First-principles data

SevenNet-l3i5 (machine-learned potential) gives LaNi2Mg (space group R-3m) a compression modulus of 58 GPa.
MACE-MPA-0 (machine-learned potential) predicts that Co2HfGa (space group P4/mmm) (biaxial ε_∥ = +3%, (001) plane) (remark: without LO-TO splitting) has a highest phonon wavenumber at q = 0 (without LO–TO splitting) of 182 cm⁻¹.
r2SCAN meta-GGA gives ordered Ta0.5Nb0.5P (space group Pmm2) (biaxial ε_∥ = -0.75%, (010) plane) a density of states within about 0.2 eV of the Fermi energy of 0.095 states/eV per atom, an E(ε) − E(0) of 1.933 meV/atom and a mean in-plane stress σ_∥ (positive = tensile) of -2.600 GPa.
r²SCAN+SOC predicts that SnSiGe2 (space group P3m1) has a theoretical bandgap of 0.00 eV.
GW (G₀W₀@HSE06) gives POFCl2 (space group P2_1/c) (at a pressure of 2 GPa) a theoretical bandgap of 9.30 eV.
PET-OMAD-S (machine-learned potential) gives Ca2MgS3 (space group P-3m1) a frequency of the lowest Γ-point optical mode (negative values denote imaginary frequencies) of 126.6 cm⁻¹, an isotropic average of the lattice thermal conductivity tensor at room temperature of 10.57 W m⁻¹ K⁻¹, a κ_L (⊥ c, 300 K) of 10.12 W m⁻¹ K⁻¹, a c-axis κ_lat at room temperature of 11.46 W m⁻¹ K⁻¹ and a mean phonon thermal conductivity κ_ph at room temperature, excluding phonon-isotope scattering of 10.95 W m⁻¹ K⁻¹.
GGA-PBEsol predicts that HfZr2TiO8 (space group I-42m) (+2% biaxial strain in the (001) plane, other dimensions held) has an E(ε) − E(0) of 14.80 meV/atom and a mean in-plane stress σ_∥ (positive = tensile) of 10.48 GPa.
GGA-PBEsol predicts that AuCu2AsTe4 (space group I-42m) has a compression modulus of 60 GPa.
r2SCAN meta-GGA predicts that Zr2CAs (space group P6_3/mmc) has an electrical resistivity at 300 K of 42.1 uOhm cm.
r2SCAN meta-GGA predicts that ordered Zn0.5Cd0.5O2 (space group P2_1/c) has a hole effective mass (harmonic mean over directions) of 1.159 mₑ, a maximum zone-centre vibrational frequency of the computational cell of 869.5 cm⁻¹ and a mixing energy relative to ZnO2 and CdO2 in the Pa-3 structure of 25.58 meV/atom.
HSE06 hybrid DFT predicts that K2Tl3InCl6 (space group C2) (remark: doubtful) has a hole effective mass (harmonic mean over directions) of 1.052 mₑ.
r2SCAN meta-GGA gives L12 TiPd3 (biaxial ε_∥ = -1.5%, (111) plane) a V/N of 14.5 A^3/atom. In experiments on unstrained TiPd3 (Pm-3m), the volume is 13.94 Å³/atom (diffraction).